Computed values

| Compound | Symmetry | Case | Functional | Remark | Result | measured |
|---|---|---|---|---|---|---|
| xenon | #229 | at 1.5 GPa | LMBJ | - | calculated direct band gap 8.465 eV | Xe (Fm-3m) at ambient pressure: band gap = 9.3 eV (6 K, Wannier fit to the exciton series in reflectivity) |
| Ti2SnPtS8 | #156 | -0.8% biaxial strain in the (0001) plane | GFN1-xTB (tight binding) | doubtful: it relaxed to a cell whose proportions differ from the given one's by over 8% | calculated electronic band gap 0.00 eV | - |
| SmMn2Sn2 | #139 | on the lattice of SmMn2Ge2 | PBEsol+SOC | - | net spin moment 1.86 μB/atom | - |
| Al5Sb3Te3 | #25 | +1% biaxial strain in the (001) plane | PBEsol | - | volume 30.6 Å3/atom | - |
| TaV5Rh2 | #115 | +2% biaxial strain in the (001) plane | PBEsol | doubtful: the average over energy may be far from the value at the Fermi level itself, and can even change the other way | density of states within about 0.2 eV of the Fermi energy 0.834 states/eV per atom | - |
| Ba3In2O6 | I4/mmm | -2.4% biaxial strain in the (001) plane | vdW-DF2 | - | median optical transition energy E_med 6.641 eV; energy relative to the unstrained structure 12.48 meV atom⁻¹; mean biaxial stress (tension positive) -4.424 GPa | - |
| germanium monoselenide | #51 | - | RPA@r2SCAN | - | enthalpy of formation -0.18 eV atom⁻¹ | GeSe (Pnma): formation enthalpy = -50.3 kJ/mol (298.15 K) |
| TaMo3S7Se | #8 | - | BEEF-vdW | - | density of states within about 0.4 eV of the Fermi energy 0.284 states/eV per atom | - |
| LaCuGe | #187 | +0.75% biaxial strain in the (0001) plane | vdW-DF3-opt1 | - | lowest optical phonon frequency at Γ (imaginary shown as negative) 97.08 1/cm | - |
| Sr3ZnBi2O9 | #164 | - | r2SCAN | - | enthalpy of formation -1.93 eV atom⁻¹ | - |
| Pb3HgTe4 | P1 | - | MS-PBEl | doubtful | hole conductivity effective mass (directional harmonic mean) 0.181 mₑ | - |
| Sr2CN2H2 | #164 | - | rMGGAC | - | conduction-band effective mass 0.97 mₑ | - |
| cubic cobalt monoxide | #225 | -0.8% biaxial strain in the (110) plane | PET-OMat-S (machine-learned potential) | not the ground state | volume 9.8 Å3/atom | unstrained CoO (Fm-3m): volume = 9.71 Å³/atom (diffraction) |
| KCNS | #57 | +2% uniaxial strain along [100] | PBEsol | - | volume 20.7 Å3/atom | unstrained KCNS (Pbcm): volume = 20.93 Å³/atom (diffraction) |
| C2H4N2S2 | #14 | - | r2SCAN | - | calculated direct band gap 2.549 eV | - |
| Ba3RuFe2O9 | P-3m1 | - | HSE06 | - | volume 12.7 Å3/atom | - |
| W2Mo4AlGa | #2 | P-1 order | PBEsol | - | enthalpy of formation -0.16 eV atom⁻¹ | - |
| Ag2ZnSiSSe3 | #8 | +1.2% biaxial strain in the (001) plane | HSE06 | - | calculated electronic band gap 1.89 eV | - |
| K8NaLi3Sb4 | Imm2 | - | WC | doubtful: it includes the strain energy of another functional's geometry | enthalpy of formation -0.52 eV atom⁻¹ | - |
| La4MgIn3 | R-3m | - | HSE06 | - | enthalpy of formation -0.55 eV atom⁻¹ | - |
| Ga2AlB2N5 | #160 | - | r2SCAN | - | hole conductivity effective mass (directional harmonic mean) 0.697 mₑ | - |
| VW3S7Te | #156 | - | LDA | - | net spin moment 0.04 μB/atom | - |
| In2B3N5 | I-4m2 | at 8 GPa | HSE06 | - | calculated electronic band gap 1.78 eV | - |
| In2Ga2Al3Sb7 | #160 | - | TASK | - | conduction-band effective mass 0.07 mₑ | - |